Simulation summary

HfWN (space group P3m1); r²SCAN; E_form -0.72 eV per atom
TaSi3C4 (space group P3m1); GGA-PBEsol; E_form -0.07 eV per atom
hexagonal zinc telluride (space group P63mc); LDA; ΔE relative to the ZB phase 7.03 meV/atom
rock-salt TiC (space group Fm-3m), -1.6% biaxial strain in the (001) plane; GGA-PBEsol; atomic volume 9.7 Å³/atom [experiment: unstrained TiC (Fm-3m): volume 10.13 Å³/atom (diffraction)]
delta-titanium(III) nitride, ε = +3.6% along [001], all other strain components zero; GGA-PBE; calculated band gap 0.00 eV [experiment: unstrained TiN (rock-salt (B1), Fm-3m): band gap 0 eV (a metal, no gap)]
zinc-blende aluminum monophosphide, external pressure of 4.5 GPa; GGA-PBE; atomic volume 19.9 Å³/atom
AlB2-type tantalum diboride; GGA-PBEsol; elastic tensor component C44 233.9 GPa; maximum zone-centre vibrational frequency of the computational cell 807.9 cm⁻¹; Voigt-Reuss-Hill Poisson ratio ν_VRH 0.223; aggregate compressional wave velocity V_P 7.008 km s⁻¹; polycrystalline shear wave velocity 4.182 km s⁻¹; θ_D from the mean sound velocity 661.3 K [experiment: Debye temperature 545 K]
B1 calcium monosulfide, biaxially strained by +0.8% in the (111) plane; LDA; calculated smallest valence-to-conduction band gap at the same k-point 2.831 eV [experiment: unstrained CaS (NaCl structure, Fm-3m): smallest direct gap 5.34 eV (2 K, at X)]